DFT results

Calculations on TiWMo2Al12 (P-1, #2) with PET-OMat-S (machine-learned potential) yield a shear modulus (Hill average) of 86.10 GPa, a Young's modulus (Hill average) of 212.1 GPa and a highest zone-centre vibration of the computed cell of 391.6 cm⁻¹.

With DFT-PBEsol, we obtain for tetragonal strontium titanate a shear modulus (Hill average) of 98.78 GPa, a Young's modulus (Hill average) of 251.0 GPa, an elastic constant C11 of 319.9 GPa, an elastic constant C12 of 92.76 GPa, an elastic constant C13 of 119.1 GPa and an elastic constant C33 of 344.1 GPa. In the lab, SrTiO3 (Pm-3m) shows a shear modulus of 112.8 GPa (pulse-echo ultrasonics at ambient conditions) and a Young's modulus of 285 GPa.

With PET-MAD-S 1.6 (machine-learned potential), we obtain for Zn3F2Br4 (I4/mmm) a shear modulus (Hill average) of 14.46 GPa, a Young's modulus (Hill average) of 38.60 GPa, an elastic constant C11 of 52.05 GPa, an elastic constant C12 of 28.08 GPa, an elastic constant C13 of 19.47 GPa and an elastic constant C33 of 129.9 GPa.

With SevenNet-0 (machine-learned potential), we obtain for In4GaSb3As2 (Cm, #8) a shear modulus (Hill average) of 13.77 GPa, a Young's modulus (Hill average) of 37.03 GPa, a highest zone-centre vibration of the computed cell of 191.9 cm⁻¹, an energy of mixing from In4GaAs5 and In4GaSb5 in the Imm2 structure of 9.183 meV/atom, a Poisson's ratio (Hill average) of 0.345 and a Vickers hardness (empirical estimate) of 2.079 GPa.